DFT results

Task: estimate the GGA-PBEsol result for Ti3NbSi8 (space group Cm, monoclinic).
Answer: mean distance from the Nb site to its 10 nearest neighbours 2.676 Å

Q: What does LDA give for ordered Ge1.5Si1.5N4 (space group C2, monoclinic) (-1.2% [001] uniaxial strain)?
A: The lattice constant a is 9.281 Å, the lattice constant b is 6.628 Å, the lattice constant c is 6.465 Å, the density is 4.807 g/cm³, the mean distance to the nearest neighbour is 1.752 Å and the shortest distance from Si to its first shell of neighbours is 1.722 Å.

Q: What does GW (G0W0@LDA) give for 2H-gallium phosphide (+2.4% [11-20] uniaxial strain)?
A: The calculated band gap is 1.82 eV.
In the lab, GaP (P63mc) shows a band gap of 2.19 eV (nanostructure, film, 10 K, photoluminescence excitation).

Q: What does r²SCAN give for ordered In0.5Sc0.5N (space group P3m1, trigonal)?
A: The bulk modulus is 136 GPa.

Task: estimate the vdW-DF-C09 result for TiV3O8 (space group P2/m) (at 10 GPa).
Answer: density of states within about 0.4 eV of the Fermi level 0.464 states/eV per atom, spin polarisation near the Fermi level 77.72 % and largest spin moment on one atom 1.127 μB

Q: What does r²SCAN give for cesium hexachlorobismuthate(III) (space group Fm-3m, cubic)?
A: The lattice constant a is 11.86 Å, the density is 3.265 g/cm³ and the mean distance to the nearest neighbour is 3.054 Å.
Measurements on Cs3BiCl6 (C2/c) find a density of 3.64 g/cm³ (298 K).

Q: What does WC give for CoPd (space group R-3m) (+1.5% biaxial strain in the (10-10) plane, other dimensions held)?
A: The density of states within about 0.2 eV of the Fermi level is 1.151 states/eV per atom, the mean Fermi velocity is 3.430 10⁵ m/s, the spin polarisation near the Fermi level is -74.58 % and the largest spin moment on one atom is 1.953 μB.
Experiment gives unstrained CoPd (alloy, Fm-3m) an ordered moment of 2 μB (for Co, neutron diffuse scattering).

Q: What does GGA-PBEsol give for Ti2CO2 (space group I-4m2, tetragonal) (under 12 GPa)?
A: The calculated smallest direct gap is 0.519 eV.

Q: What does SevenNet-l3i5 (machine-learned potential) give for PdCoSi2 (space group Pmc21, orthorhombic)?
A: The shear modulus (Hill average) is 41.56 GPa, the Young's modulus (Hill average) is 114.6 GPa, the Poisson's ratio (Hill average) is 0.379, the longitudinal speed of sound in a polycrystal is 5.588 km/s, the transverse speed of sound in a polycrystal is 2.466 km/s and the elastic Debye temperature is 348.4 K.

Q: What does LDA give for ordered ZrSi0.5Ge0.5 (space group Pmn21, orthorhombic) ((001) biaxial strain, ε∥ = -3%, ε⊥ = 0)?
A: The density of states within about 0.2 eV of the Fermi level is 0.251 states/eV per atom, the energy relative to the unstrained cell is 38.16 meV/atom and the mean in-plane stress, positive in tension is -12.60 GPa.

Q: What does GGA-PBEsol give for Li2MgPb (space group P63/mmc, hexagonal) (biaxially strained by -1.2% in the (10-10) plane)?
A: The volume is 21.7 Å³/atom.
In the lab, unstrained Li2MgPb (Fm-3m) shows a volume of 19.49 Å³/atom (diffraction).

Q: What does GGA-PBE give for MgGeO2 (space group Cmc21, orthorhombic)?
A: The volume is 12.4 Å³/atom.

Q: What does GGA-PBEsol give for ordered AlSb0.5As0.5 (space group P-4m2, tetragonal) (P222 atomic arrangement)?
A: The volume is 26.0 Å³/atom.

Task: estimate the GGA-PBE result for a sheet of MoSSe (-1% biaxial strain in its plane).
Answer: energy relative to the unstrained cell 3.092 meV/atom and mean in-plane stress, positive in tension -1.542 N/m

Task: estimate the PBE+U result for Gd4Ni13B4 (space group Cmmm).
Answer: calculated gap between filled and empty bands at the mesh's k-points, which can be wider than the band gap (0 if under 0.1 eV) 0.00 eV

Task: estimate the GGA-PBEsol result for AuAg9In2 (space group P4/mmm, tetragonal) (biaxially strained by -2.4% in the (100) plane) (remark: doubtful).
Answer: density of states within about 0.4 eV of the Fermi level 0.270 states/eV per atom and energy relative to the unstrained cell 8.738 meV/atom

Q: What does r²SCAN give for Na2HCl (space group R-3m) (-2.4% biaxial strain in the (0001) plane, other dimensions held)?
A: The energy relative to the unstrained cell is 5.797 meV/atom and the mean in-plane stress, positive in tension is -1.649 GPa.

Q: What does r²SCAN give for MgPb2TeO6 (space group Fm-3m) (+0.75% biaxial strain in the (001) plane)?
A: The energy relative to the unstrained cell is 1.038 meV/atom and the mean in-plane stress, positive in tension is 1.720 GPa.

Task: estimate the GGA-PBE result for rhombohedral antimony (under 4 GPa) (remark: doubtful).
Answer: density of states within about 0.2 eV of the Fermi level 0.113 states/eV per atom

Task: estimate the GGA-PBE result for Ir2PdNiSi4 (space group Pm, monoclinic) (applied [100]–[010] shear of +3%).
Answer: mean distance to the nearest neighbour 2.385 Å, shortest distance from Si to its first shell of neighbours 2.354 Å and longest distance from Si to its first shell of neighbours 2.882 Å

Task: estimate the LDA result for ordered PbTi0.5Zr0.5O3 (space group P4/mmm, tetragonal) (remark: doubtful).
Answer: mean electron effective mass 0.71 m_e

Q: What does GW (G0W0@PBEsol) give for cubic CsO4Cl (space group F-43m, cubic) (biaxially strained by +2.4% in the (001) plane)?
A: The calculated band gap is 8.55 eV.

Task: estimate the GGA-PBEsol result for Fe3TlTe3 (space group P63/m) (+2.4% uniaxial strain along [0001]).
Answer: calculated band gap 0.00 eV

Task: estimate the r²SCAN result for fluorite calcium fluoride.
Answer: lattice constant a 5.451 Å, density 3.201 g/cm³, mean distance to the nearest neighbour 2.360 Å, shortest distance from Ca to its first shell of neighbours 2.360 Å and longest distance from Ca to its first shell of neighbours 2.360 Å
As measured, it has a = 5.45 Å and a density of 3.18 g/cm³ (CaF2 type).